First-principles data

paraelectric SbSI by PBE+D3 → formation enthalpy -0.4 eV/atom [expt.: SbSI (phase not stated): formation enthalpy -25.4 kcal/mol (vapour pressure measurement)]
AlSb by B3LYP → Θ$_{D}$ 303 K [expt.: Debye temperature 292 K]
K$_{3}$B$_{6}$O$_{10}$Br (R3m), geometry: r2SCAN by QSGW with the vertex → calculated electronic band gap 9.3 eV
NbS$_{2}$Cl$_{2}$ (C2/m) by revPBE+D3 → cell volume per atom 21 Å³ per atom [expt.: volume 21.75 Å³/atom (diffraction)]
rock-salt BaSe (Fm-3m) by r2SCAN+D4 → ω$_{TO}$(Γ) 109 cm⁻¹ [expt.: zone-centre TO phonon 100 cm⁻¹]
TlCl (Pm-3m) by HSE06+D3 (remark: D3 may have made this false) → ion-clamped dielectric constant 4.96 [expt.: electronic permittivity 5 (square of refractive index, labelled sodium D line)]
Ta$_{2}$NiS$_{5}$ (Cmcm) by rVV10 → formation enthalpy -0.9 eV/atom
cubic GaN by DFT (PBEsol) → ω$_{TO}$(Γ) 537 cm⁻¹ [expt.: zone-centre TO phonon 555 cm⁻¹ (zincblende, 298 K, Raman)]
hexagonal close-packed Zr by OFR2 → cell length a 3.238 angstrom, lattice parameter c 5.144 angstrom [expt.: a = 3.231 Å (α, hP2)]
marcasite-type FeSe2 (Pnnm) by r2SCAN0 → cell volume per atom 17 Å³ per atom [expt.: volume 16.48 Å³/atom (50 K, diffraction)]
aragonite-type PbCO$_{3}$ by PET-MAD (a learned potential that was trained on r2SCAN), at its own relaxed structure and not DFT's → formation enthalpy -1.5 eV/atom [expt.: formation enthalpy -699.1 kJ/mol, or -1.449 eV/atom (orthorhombic, 298 K)]
Sr (Fm-3m) by RPBE → cell length a 6.156 angstrom [expt.: a = 6.08 Å (fcc)]
α-NaFeO2-type KBiSe$_{2}$ by r2SCAN+D3 → formation enthalpy -0.9 eV/atom
Pb2V2O5(SeO3)2 (P-1) by PBE+D3 → cell volume per atom 14 Å³ per atom [expt.: volume 14.04 Å³/atom (293 K, diffraction)]
rock-salt TiN (Fm-3m) by DFT (PBEsol) → formation enthalpy -1.9 eV/atom [expt.: formation enthalpy -337.86 kJ/mol, or -1.7508 eV/atom (298 K)]
orthorhombic LiInS$_{2}$ by AM05 → cell volume per atom 23 Å³ per atom [expt.: volume 22.43 Å³/atom (diffraction)]
filled skutterudite PrFe$_{4}$P$_{12}$ by PBE0 → cell length a 7.748 angstrom [expt.: a = 7.815 Å (X-ray diffraction)]
bixbyite-type Tm$_{2}$S$_{3}$ by rVV10 → cell volume per atom 25 Å³ per atom [expt.: volume 24.35 Å³/atom (diffraction)]
GdPd (Cmcm) by r2SCAN meta-GGA → cohesive energy 4.91 eV/atom
Re$_{2}$Al (I4/mmm) by r2SCAN meta-GGA → cohesive energy 6.53 eV/atom
SnNb2O6 (C2/c), on the r2SCAN structure by LC-ωPBE → calculated lowest direct bandgap 7.44 eV
tetragonal WSi$_{2}$ (I4/mmm) by PET-OMat (a learned potential that was trained on PBE), at its own relaxed structure and not DFT's → formation enthalpy -0.3 eV/atom [expt.: formation enthalpy -92 kJ/mol, or -0.318 eV/atom (MoSi2-type, C11b, 298 K)]
C15 GdAl$_{2}$ by AM05 → cell volume per atom 20 Å³ per atom
cubic UN by BLYP → cell volume per atom 15 Å³ per atom [expt.: volume 14.56 Å³/atom (diffraction)]
KTP-type TlTiO(PO$_{4}$) by DFT-LDA (remark: of the electrons alone, at long wavelengths) → n 2.16, n$_{max}$ − n$_{min}$ 0.0886
δ-AuSn by MACE-MPA-0 (a learned potential that was trained on PBE), at its own relaxed structure and not DFT's → formation enthalpy -0.2 eV/atom [expt.: formation enthalpy -30.5 kJ/mol (at 273 K, by metal solution calorimetry)]
LuCd4O(BO3)3 (Cm) by AM05 → calculated lowest direct bandgap 2.21 eV
Tl$_{2}$Hg$_{3}$Te$_{4}$ (C2/c) by r2SCAN, corrected for spin-orbit coupling → formation enthalpy -0.2 eV/atom
inverse spinel MgIn$_{2}$S$_{4}$ (Imma) by AM05 (remark: in the model cell's axes, which needn't be the real crystal's) → c$_{11}$ 119 GPa, c$_{12}$ 35.8 GPa, c$_{13}$ 59.6 GPa, c$_{33}$ 90.2 GPa, c$_{44}$ 38.2 GPa, c$_{66}$ 15.2 GPa
Heusler Ru$_{2}$MnSi (Fm-3m) by revPBE → cell volume per atom 13 Å³ per atom
Zr$_{5}$Sn$_{3}$ (P6$_{3}$/mcm) by rVV10 → cell volume per atom 23 Å³ per atom
KVO3 (Pbcm) by r2SCAN+rVV10 → cell length a 5.114 angstrom, unit-cell edge length b 10.577 angstrom, lattice parameter c 5.616 angstrom [expt.: a = 5.176, b = 10.794, c = 5.68 Å (diffraction, on the paper's own axes)]